DFT results

When orthorhombic In₂Te (space group No. 63) is calculated with r²SCAN, the volume is 30.7 Å³/atom.
When orthorhombic osmium diboride (space group No. 59) ((001) in-plane biaxial strain of -2%) is calculated with TPSS, the volume is 8.9 Å³/atom. As measured, unstrained OsB2 (Pmmn) has a volume of 9.14 Å³/atom (diffraction).